Computed values

- mullite-type BiMn₂O₅: r²SCAN+U, Reuss's bound, as under hydrostatic pressure K_0 137 GPa; vs expt.: bulk modulus 138 GPa (synchrotron powder XRD in diamond anvil cell)